Simulation summary

crystal & space group & case & measured & theory & remark & result \\
\hline
CdTe & P42/mnm, #136 & - & CdTe (F-43m): thermal conductivity = 5.714 W/(m K) (295 K, photopyroelectric), thermal conductivity = 7.5 W/(m K) (300 K); CdTe (zincblende, F-43m): thermal conductivity = 0.0628 W/(cm K) (approximate) & PET-MAD-S 1.6 (machine-learned potential) & - & direction-averaged lattice contribution to the thermal conductivity at room temperature 2.043 W/m-K; lattice thermal conductivity κ⊥ (normal to c) at room temperature 1.777 W/m-K; c-axis lattice thermal conductivity at room temperature 2.574 W/m-K; isotopically pure lattice thermal conductivity κ_pure at room temperature, averaged over x, y and z 2.062 W/m-K \\
zinc-blende MgSe & F-43m & - & - & DFT-PBEsol & - & direction-averaged lattice contribution to the thermal conductivity at room temperature 18.39 W/m-K; isotopically pure lattice thermal conductivity κ_pure at room temperature, averaged over x, y and z 19.68 W/m-K \\
chalcopyrite-type ZnSnP2 & - & - & thermal conductivity = 4.2 W/(m K) (polycrystal, 300 K, flash thermal diffusivity) & PET-OMat-S+D3(BJ) (machine-learned potential) & - & direction-averaged lattice contribution to the thermal conductivity at room temperature 39.21 W/m-K; lattice thermal conductivity κ⊥ (normal to c) at room temperature 39.16 W/m-K; c-axis lattice thermal conductivity at room temperature 39.31 W/m-K; isotopically pure lattice thermal conductivity κ_pure at room temperature, averaged over x, y and z 45.27 W/m-K \\
Al3BP4 & P63mc & - & - & DFT-PBEsol & - & direction-averaged lattice contribution to the thermal conductivity at room temperature 58.83 W/m-K; lattice thermal conductivity κ⊥ (normal to c) at room temperature 58.59 W/m-K; c-axis lattice thermal conductivity at room temperature 59.30 W/m-K; isotopically pure lattice thermal conductivity κ_pure at room temperature, averaged over x, y and z 58.98 W/m-K \\
ordered Mg0.25Zn0.75O & P-4m2, #115 & +3% biaxial strain parallel to (001) & - & PET-OMat-S (machine-learned potential) & - & direction-averaged lattice contribution to the thermal conductivity at room temperature 24.95 W/m-K; lattice thermal conductivity κ⊥ (normal to c) at room temperature 26.22 W/m-K; c-axis lattice thermal conductivity at room temperature 22.41 W/m-K; isotopically pure lattice thermal conductivity κ_pure at room temperature, averaged over x, y and z 26.37 W/m-K \\
ordered Sc0.5Al0.5N & P3m1, #156 & - & - & PET-OMat-S (machine-learned potential) & - & direction-averaged lattice contribution to the thermal conductivity at room temperature 59.85 W/m-K; lattice thermal conductivity κ⊥ (normal to c) at room temperature 62.78 W/m-K; c-axis lattice thermal conductivity at room temperature 54.01 W/m-K; isotopically pure lattice thermal conductivity κ_pure at room temperature, averaged over x, y and z 59.89 W/m-K \\
Si3Ge2Sn & I-4m2 & at 1 GPa & - & PET-MAD-S 1.6 (machine-learned potential) & - & direction-averaged lattice contribution to the thermal conductivity at room temperature 26.31 W/m-K; lattice thermal conductivity κ⊥ (normal to c) at room temperature 31.21 W/m-K; isotopically pure lattice thermal conductivity κ_pure at room temperature, averaged over x, y and z 29.07 W/m-K \\
zinc-blende GeC & F-43m & - & - & DFT-PBEsol & - & direction-averaged lattice contribution to the thermal conductivity at room temperature 263.1 W/m-K; isotopically pure lattice thermal conductivity κ_pure at room temperature, averaged over x, y and z 1002 W/m-K \\
GaAl2As3 & P3m1, #156 & +0.8% biaxial strain parallel to (11-20) & - & PET-OMat-S (machine-learned potential) & - & direction-averaged lattice contribution to the thermal conductivity at room temperature 34.08 W/m-K; lattice thermal conductivity κ⊥ (normal to c) at room temperature 37.65 W/m-K; c-axis lattice thermal conductivity at room temperature 26.94 W/m-K; isotopically pure lattice thermal conductivity κ_pure at room temperature, averaged over x, y and z 34.45 W/m-K \\
RbSnAs & P3m1, #156 & - & - & DFT-r2SCAN & - & direction-averaged lattice contribution to the thermal conductivity at room temperature 2.687 W/m-K; lattice thermal conductivity κ⊥ (normal to c) at room temperature 3.037 W/m-K; c-axis lattice thermal conductivity at room temperature 1.987 W/m-K; isotopically pure lattice thermal conductivity κ_pure at room temperature, averaged over x, y and z 2.717 W/m-K \\
Mg2CdZnO4 & P-4m2 & at 4 GPa & - & PET-OMat-S (machine-learned potential) & - & direction-averaged lattice contribution to the thermal conductivity at room temperature 20.03 W/m-K; lattice thermal conductivity κ⊥ (normal to c) at room temperature 25.16 W/m-K; c-axis lattice thermal conductivity at room temperature 9.759 W/m-K; isotopically pure lattice thermal conductivity κ_pure at room temperature, averaged over x, y and z 21.35 W/m-K \\
LaTeCl & Pnma, #62 & - & - & PET-MAD-S 1.6+D3(BJ) (machine-learned potential) & - & direction-averaged lattice contribution to the thermal conductivity at room temperature 2.648 W/m-K; isotopically pure lattice thermal conductivity κ_pure at room temperature, averaged over x, y and z 2.671 W/m-K \\
ordered In0.5Ga0.5BN2 & I-42m, #121 & +1.6% biaxial strain parallel to (110) & - & PET-OMat-S (machine-learned potential) & - & direction-averaged lattice contribution to the thermal conductivity at room temperature 15.74 W/m-K; isotopically pure lattice thermal conductivity κ_pure at room temperature, averaged over x, y and z 15.92 W/m-K \\
ordered In0.25Al0.75P & Amm2, #38 & - & - & PET-OMat-S (machine-learned potential) & - & direction-averaged lattice contribution to the thermal conductivity at room temperature 30.99 W/m-K; isotopically pure lattice thermal conductivity κ_pure at room temperature, averaged over x, y and z 31.05 W/m-K \\
Mg2ZnO3 & P-3m1, #164 & - & - & PET-OMat-S+D3(BJ) (machine-learned potential) & - & direction-averaged lattice contribution to the thermal conductivity at room temperature 11.37 W/m-K; lattice thermal conductivity κ⊥ (normal to c) at room temperature 12.66 W/m-K; c-axis lattice thermal conductivity at room temperature 8.794 W/m-K; isotopically pure lattice thermal conductivity κ_pure at room temperature, averaged over x, y and z 11.76 W/m-K \\
rhombohedral LaAlO3 & R-3c, #167 & - & thermal conductivity = 11.5 W/(m K) (295 K, dc heated bar), thermal conductivity = 0.32 W/(cm K) (single crystal, substrate at superconducting YBCO bolometer operating temperature), thermal conductivity = 9 W/(m K) (295 K) & PET-MAD-S 1.6 (machine-learned potential) & - & direction-averaged lattice contribution to the thermal conductivity at room temperature 11.93 W/m-K; lattice thermal conductivity κ⊥ (normal to c) at room temperature 11.24 W/m-K; c-axis lattice thermal conductivity at room temperature 13.30 W/m-K; isotopically pure lattice thermal conductivity κ_pure at room temperature, averaged over x, y and z 11.94 W/m-K \\
ordered Mg0.75Zn0.25O & Pmm2, #25 & +3% biaxial strain parallel to (001) & - & DFT-r2SCAN & - & direction-averaged lattice contribution to the thermal conductivity at room temperature 19.45 W/m-K; isotopically pure lattice thermal conductivity κ_pure at room temperature, averaged over x, y and z 20.00 W/m-K \\
zircon-type YAsO4 & I41/amd & - & - & PET-OMat-S (machine-learned potential) & - & direction-averaged lattice contribution to the thermal conductivity at room temperature 10.41 W/m-K; lattice thermal conductivity κ⊥ (normal to c) at room temperature 8.291 W/m-K; c-axis lattice thermal conductivity at room temperature 14.65 W/m-K; isotopically pure lattice thermal conductivity κ_pure at room temperature, averaged over x, y and z 10.42 W/m-K \\
chalcopyrite AgAlTe2 & - & P = 4 GPa & - & PET-MAD-S 1.6+D3(BJ) (machine-learned potential) & - & direction-averaged lattice contribution to the thermal conductivity at room temperature 0.772 W/m-K; lattice thermal conductivity κ⊥ (normal to c) at room temperature 0.811 W/m-K; c-axis lattice thermal conductivity at room temperature 0.695 W/m-K; isotopically pure lattice thermal conductivity κ_pure at room temperature, averaged over x, y and z 0.775 W/m-K \\
ScAgO2 & P63/mmc, #194 & -1% biaxial strain parallel to (0001) & - & PET-OMAD-S (machine-learned potential) & - & direction-averaged lattice contribution to the thermal conductivity at room temperature 16.68 W/m-K; lattice thermal conductivity κ⊥ (normal to c) at room temperature 16.54 W/m-K; c-axis lattice thermal conductivity at room temperature 16.95 W/m-K; isotopically pure lattice thermal conductivity κ_pure at room temperature, averaged over x, y and z 16.72 W/m-K \\
calcite-type MgCO3 & - & -1.5% biaxial strain parallel to (0001) & unstrained MgCO3 (magnesite, R-3c): thermal conductivity = 5.83 W/(m K) (polycrystal, 298 K, average over crystal orientations), thermal conductivity = 5.83 W/(m K) (polycrystal, 298 K), thermal conductivity = 5.84 W/(m K) (293 K) & PET-OMat-S (machine-learned potential) & doubtful: differences from other cells or methods may come from unequal k-meshes, smearings or other settings & direction-averaged lattice contribution to the thermal conductivity at room temperature 16.93 W/m-K; lattice thermal conductivity κ⊥ (normal to c) at room temperature 16.69 W/m-K; c-axis lattice thermal conductivity at room temperature 17.43 W/m-K; isotopically pure lattice thermal conductivity κ_pure at room temperature, averaged over x, y and z 17.27 W/m-K \\
Al3As2Sb & I-4m2 & at 2 GPa & - & PET-OMAD-S (machine-learned potential) & - & direction-averaged lattice contribution to the thermal conductivity at room temperature 29.63 W/m-K; lattice thermal conductivity κ⊥ (normal to c) at room temperature 33.32 W/m-K; isotopically pure lattice thermal conductivity κ_pure at room temperature, averaged over x, y and z 29.95 W/m-K \\
Hg3Zn5S8 & P3m1 & - & - & DFT-r2SCAN & doubtful & direction-averaged lattice contribution to the thermal conductivity at room temperature 1.139 W/m-K; c-axis lattice thermal conductivity at room temperature 0.269 W/m-K \\
ordered Zr0.5Ti0.5GeO4 & C222, #21 & - & - & PET-MAD-S 1.6 (machine-learned potential) & - & direction-averaged lattice contribution to the thermal conductivity at room temperature 9.305 W/m-K; isotopically pure lattice thermal conductivity κ_pure at room temperature, averaged over x, y and z 9.393 W/m-K \\